Zn2PN3 in Cmc21 by PET-OMAD-S (machine-learned potential) -> volume 10 A^3/atom
GaPSSe3 in P1 by DFT (PBEsol) -> volume 25 A^3/atom
Ti3In in I4/mmm by HISS -> volume 18 A^3/atom
NaKTa2S4 in P-3m1 by DFT (r2SCAN) -> volumetric mass density 6.110 g/cm^3, ⟨dNN⟩ 2.612 Å, lattice parameter a 3.414 Å, c lattice constant 14.87 Å, average of the 6 shortest interatomic distances from the K site 3.078 Å
Sr2PdPtGe6 in Amm2 by DFT (LDA) (remark: doubtful: it includes the strain energy of another functional's geometry) -> formation energy from the elements -0.7 eV per atom
RbGaBiH in P3m1 by DFT (LDA) -> calculated Eg 0.0 eV
In2Ga5Sb7 in I-4m2 by DFT (PBEsol) -> G_VRH 26.22 GPa, Hill Young's modulus EH 66.58 GPa, elastic stiffness constant C11 86.77 GPa, elastic stiffness constant C12 21.74 GPa, elastic stiffness constant C13 36.07 GPa, elastic stiffness constant C33 72.59 GPa
CrCu3TeSe3 in R3m by DFT (PBEsol) -> volume 22 A^3/atom
ordered ZnS0.5Se0.5 in P3m1 by LDA (VWN) -> calculated minimum direct energy gap 1.292 eV
Mg2B2C in C2/m by hybrid DFT (HSE06) (remark: doubtful) -> polycrystalline shear wave velocity 3.458 km s⁻¹, Debye temperature derived from elastic moduli 489.8 K
indium monoarsenide in P63/mmc by hybrid DFT (HSE06) -> volume 23 A^3/atom; vs measured: InAs (F-43m): volume = 27.79 Å³/atom (diffraction)
KSnFI2 in P21/m by HSE06+D3(BJ) -> calculated minimum direct energy gap 3.256 eV, orientationally averaged effective hole mass (harmonic average) 0.835 m_e, G_VRH 10.96 GPa, Hill Young's modulus EH 27.20 GPa, Hill-averaged Poisson ratio 0.241
MgAg2Al2 in C2/m by r2SCAN+rVV10 -> volume 17 A^3/atom
Au3Pt in I4/mmm by DFT (PBEsol) -> calculated Eg 0.0 eV
GaIn2B2As5 in Cm by rev-vdW-DF2 (remark: doubtful: it includes the strain energy of another functional's geometry) -> formation energy from the elements 0.1 eV per atom
InGa2P2As in Imm2 by DFT (LDA) -> orientationally averaged effective hole mass (harmonic average) 0.139 m_e